orthorhombic WCuAl4 (space group Cmme, #67); EAM (force field) (remark: doubtful: it relaxed to a cell whose proportions differ from the given one's by over 8%); volume 17.9 Å^3/atom
trigonal In6SbAs5 (space group P31m, #157); MACE-MPA-0 (machine-learned potential); volume 30.7 Å^3/atom
monoclinic NbAs2 (space group C2/m, #12); PET-MAD-S 1.6 (machine-learned potential); volume 18.4 Å^3/atom; vs experiment: volume = 18.01 Å³/atom (295 K, diffraction)
NbWS4 (space group Cm); PBE+D3(BJ); volume 17.8 Å^3/atom
LaAgO2 (space group R-3m); MACE-MPA-0 (machine-learned potential); volume 20.0 Å^3/atom
hexagonal VSSe (space group P63mc, #186); DFT (LDA); volume 17.4 Å^3/atom
ZrTiSi2 (space group Pmn21); PET-MAD-S 1.6 (machine-learned potential); volume 16.3 Å^3/atom
tetragonal Mg3PbO4 (space group I4mm, #107); DFT (LDA); volume 16.2 Å^3/atom